Calculated properties

formula; symmetry; case; functional; remark; result; measured
InGa4AlP6; C2; -; HSE06; -; "theoretical widest band gap in the vicinity of the Fermi level 2.282 eV; theoretical ε(lowest unoccupied) − ε(highest occupied) 2.282 eV"; -
cubic BAs; -; Zn substituting for B, 1 in 16; GFN1-xTB (tight binding); -; "theoretical widest band gap in the vicinity of the Fermi level 0.966 eV; theoretical ε(lowest unoccupied) − ε(highest occupied) 0.000 eV"; undoped BAs (cubic, F-43m): band gap = 1.81 eV
triclinic In6P3As2Sb; P1, #1; -; HSE06; -; "theoretical widest band gap in the vicinity of the Fermi level 0.665 eV; theoretical ε(lowest unoccupied) − ε(highest occupied) 0.665 eV"; -
orthorhombic Mg5Zn3O8; F222, #22; neutral O vacancy (VO) (site 1 of 3), simulation box of 32 atoms; HSE06; -; "theoretical widest band gap in the vicinity of the Fermi level 3.334 eV; theoretical ε(lowest unoccupied) − ε(highest occupied) 3.334 eV"; -
2H-indium monoarsenide; -; Al atom occupying an In lattice site (AlIn), with 5.56% aluminum; HSE06; doubtful; "theoretical widest band gap in the vicinity of the Fermi level 0.535 eV; theoretical ε(lowest unoccupied) − ε(highest occupied) 0.535 eV"; InAs (wurtzite, P63mc): band gap = 0.48 eV (nanostructure, 10 K, polarized photocurrent spectroscopy)
rhombohedral Sc3InS6; R3, #146; As atom occupying a S lattice site (AsS) (site 2 of 2), with 16.7% arsenic; HSE06; -; "theoretical widest band gap in the vicinity of the Fermi level 0.654 eV; theoretical ε(lowest unoccupied) − ε(highest occupied) 0.654 eV; total magnetization of the cell 1 μB; largest local magnetic moment (spin contribution) 0.457 μB"; -
monoclinic FeTeO3F; P21/c, #14; neutral O vacancy (VO) (site 1 of 3), simulation box of 48 atoms; HSE06; not the ground state; "theoretical widest band gap in the vicinity of the Fermi level 1.198 eV; theoretical ε(lowest unoccupied) − ε(highest occupied) 1.008 eV; total magnetization of the cell 38 μB; largest local magnetic moment (spin contribution) 4.181 μB"; -
orthorhombic Al8P7As; Amm2, #38; neutral P vacancy (VP) (site 2 of 5), simulation box of 32 atoms; DSH; doubtful; "theoretical widest band gap in the vicinity of the Fermi level 1.115 eV; total magnetization of the cell 1 μB"; -
rhombohedral Sc7AlN8; R-3m, #166; O atom occupying a N lattice site (ON) (site 2 of 4), with 4.17% oxygen; HSE06; -; "theoretical widest band gap in the vicinity of the Fermi level 1.117 eV; theoretical ε(lowest unoccupied) − ε(highest occupied) 0.000 eV"; -
YRhZn4; F-43m; -; DD-RSH-CAM; -; "theoretical widest band gap in the vicinity of the Fermi level 0.313 eV; theoretical ε(lowest unoccupied) − ε(highest occupied) 0.313 eV"; -
K6MnTe4; P63mc; neutral Mn-on-Te antisite (7-fold site), 44-atom cell; HSE06; doubtful: the moment doesn't fit the electron count, so bands are partly filled on this k-mesh; "theoretical widest band gap in the vicinity of the Fermi level 1.337 eV; theoretical ε(lowest unoccupied) − ε(highest occupied) 0.000 eV; total magnetization of the cell 23.5 μB; largest local magnetic moment (spin contribution) 4.614 μB"; -
double perovskite MgLa2GeO6; -; -; HSE06; -; "theoretical widest band gap in the vicinity of the Fermi level 6.201 eV; theoretical ε(lowest unoccupied) − ε(highest occupied) 6.201 eV"; -